Simulation summary

HSE06 gives Sc6YN7 (Immm) a calculated widest band gap in the vicinity of the Fermi level of 0.913 eV and a calculated energy separation between the highest filled and lowest empty states of 0.913 eV.

GW (G₀W₀@r2SCAN) gives Ba4NaB3N6 (Im-3m) a calculated widest band gap in the vicinity of the Fermi level of 3.427 eV and a calculated energy separation between the highest filled and lowest empty states of 3.427 eV.

HSE06 predicts that S substituting for Se (site 1 of 2) in CdSe (Pmmn) (1 in 12) has a calculated widest band gap in the vicinity of the Fermi level of 1.604 eV and a calculated energy separation between the highest filled and lowest empty states of 1.604 eV. In experiments on undoped CdSe (phase not stated), the band gap is 1.8 eV (300 K, direct; wurtzite or zinc blende not distinguished).

GW (G₀W₀@r2SCAN) gives Ga2Te5 (I4/m) a calculated widest band gap in the vicinity of the Fermi level of 1.728 eV and a calculated energy separation between the highest filled and lowest empty states of 1.728 eV. In experiments on Ga2Te5 (I4/m), the smallest direct gap is 1.36 eV (film, optical absorption corrected for scattering).

DD-RSH-CAM gives a tantalum substitutional on silicon (site 3 of 4) in HfSi2C3 (P3m1) (substituted fraction x = 1/16) a calculated widest band gap in the vicinity of the Fermi level of 1.480 eV, a calculated energy separation between the highest filled and lowest empty states of 0.000 eV, a net magnetic moment of the simulation cell (spin only) of 1 μB and a largest single-site spin moment (m_max) of 0.142 μB.

M05-2X predicts that a rhenium substitutional on indium in wurtzite InP (P63mc) (substituted fraction x = 1/18) (remark: doubtful: the step to a band edge, which was taken from another method's bands, may not hold here) has a calculated widest band gap in the vicinity of the Fermi level of 3.535 eV and a calculated energy separation between the highest filled and lowest empty states of 3.535 eV. When InP (P63mc) is measured, the band gap is 1.42 eV (nanostructure, 300 K, photoluminescence).

DD-r2SCANH predicts that a phosphorus substitutional on sulfur (site 2 of 2) in SeS (P212121) (substituted fraction x = 1/16) (remark: doubtful) has a calculated widest band gap in the vicinity of the Fermi level of 1.336 eV.

DD-RSH-CAM gives CuLaCaSe2Te (Cmcm) a calculated widest band gap in the vicinity of the Fermi level of 1.853 eV and a calculated energy separation between the highest filled and lowest empty states of 1.853 eV.

HSE06 gives a neutral As interstitial in K3NaCu2As2 (Pm) (32-atom cell) a calculated widest band gap in the vicinity of the Fermi level of 0.895 eV, a calculated energy separation between the highest filled and lowest empty states of 0.000 eV, a net magnetic moment of the simulation cell (spin only) of 1 μB and a largest single-site spin moment (m_max) of 0.194 μB.

HSE06 predicts that a neutral Sc-on-Sr antisite in BaSr2Sc2O6 (I4/mmm) (33-atom cell) (remark: doubtful: the run may have ended in a false, metastable or unconverged electronic or spin state) has a calculated widest band gap in the vicinity of the Fermi level of 2.728 eV and a calculated energy separation between the highest filled and lowest empty states of 0.000 eV.

r2SCAN+D3(BJ)-ATM gives the neutral helium interstitial in WPtSrO6 (P312) (supercell of 27 atoms) a calculated widest band gap in the vicinity of the Fermi level of 2.249 eV and a calculated energy separation between the highest filled and lowest empty states of 2.249 eV.

OFR2 gives HgCd2S3 (Cm) a calculated widest band gap in the vicinity of the Fermi level of 0.623 eV and a calculated energy separation between the highest filled and lowest empty states of 0.623 eV.

HSE06 gives Be2SSe (I-42d) a calculated widest band gap in the vicinity of the Fermi level of 3.714 eV and a calculated energy separation between the highest filled and lowest empty states of 3.714 eV.

HSE06 gives a beryllium substitutional on silver in AlAgTe2 (I-42d) (substituted fraction x = 1/10) (remark: doubtful: the cells may be in different spin or electronic states, so their differences needn't come from the stated change) a calculated widest band gap in the vicinity of the Fermi level of 1.958 eV. In the lab, undoped AlAgTe2 (I-42d) shows a band gap of 2.3 eV.

DD-r2SCANH gives TlHClBr (Cm) a calculated widest band gap in the vicinity of the Fermi level of 6.072 eV and a calculated energy separation between the highest filled and lowest empty states of 6.072 eV.

HSE06 gives a neutral gallium vacancy defect (site 1 of 4) in Al2Ga4N5P (Cm) (supercell of 36 atoms) (remark: doubtful: the moment doesn't fit the electron count, so bands are partly filled on this k-mesh) a calculated widest band gap in the vicinity of the Fermi level of 0.690 eV, a calculated energy separation between the highest filled and lowest empty states of 0.000 eV, a net magnetic moment of the simulation cell (spin only) of 2 μB and a largest single-site spin moment (m_max) of 0.594 μB.

SOGGA11 predicts that Al2In4P5Sb (P1) has a calculated widest band gap in the vicinity of the Fermi level of 0.400 eV and a calculated energy separation between the highest filled and lowest empty states of 0.400 eV.

HSE06 predicts that a copper substitutional on zinc (site 2 of 2) in HZn2BO4 (P21) (substituted fraction x = 1/8) has a calculated widest band gap in the vicinity of the Fermi level of 3.547 eV, a calculated energy separation between the highest filled and lowest empty states of 3.547 eV, a net magnetic moment of the simulation cell (spin only) of 1 μB and a largest single-site spin moment (m_max) of 0.789 μB. Measurements on undoped HZn2BO4 (P21) find a band gap of 5.33 eV (powder, 295 K, diffuse reflectance).

r2SCAN+rVV10 predicts that a gallium substitutional on germanium (site 4 of 6) in ordered GeS0.125Se0.875 (Pm) (12.5% Ga doping) has a calculated widest band gap in the vicinity of the Fermi level of 0.615 eV and a calculated energy separation between the highest filled and lowest empty states of 0.000 eV.

LDA predicts that Au substituting for Al in Sr2AlNbO6 (Fm-3m) (1 in 4) has a calculated widest band gap in the vicinity of the Fermi level of 0.931 eV and a calculated energy separation between the highest filled and lowest empty states of 0.000 eV.

PBEsol gives Li substituting for Cd (site 4 of 5) in Cd5S2Se3 (Cm) (1 in 15) a calculated widest band gap in the vicinity of the Fermi level of 0.818 eV and a calculated energy separation between the highest filled and lowest empty states of 0.000 eV.

PBEsol predicts that a neutral Si vacancy in Cs2ZnSi (Cmcm) (32-atom cell) (remark: doubtful: the moment doesn't fit the electron count, so bands are partly filled on this k-mesh) has a calculated widest band gap in the vicinity of the Fermi level of 0.247 eV and a calculated energy separation between the highest filled and lowest empty states of 0.000 eV.

HSE06 gives a neutral thallium vacancy defect in Hg3Tl2Se4 (C2/c) (supercell of 36 atoms) (remark: doubtful: a missing or small moment may come from starting with too little spin, or none) a calculated widest band gap in the vicinity of the Fermi level of 1.827 eV and a calculated energy separation between the highest filled and lowest empty states of 0.000 eV. As measured, undoped Hg3Tl2Se4 (C2/c) has an optical gap of 1.57 eV (at an unstated temperature).

HSE06 predicts that a cobalt substitutional on indium in thortveitite-type In2Ge2O7 (substituted fraction x = 1/6) (remark: doubtful: the run may have ended in a false, metastable or unconverged electronic or spin state) has a calculated widest band gap in the vicinity of the Fermi level of 3.232 eV, a calculated energy separation between the highest filled and lowest empty states of 3.232 eV, a net magnetic moment of the simulation cell (spin only) of 4 μB and a largest single-site spin moment (m_max) of 3.219 μB. As measured, undoped In2Ge2O7 (C2/m) has a band gap of 4.43 eV.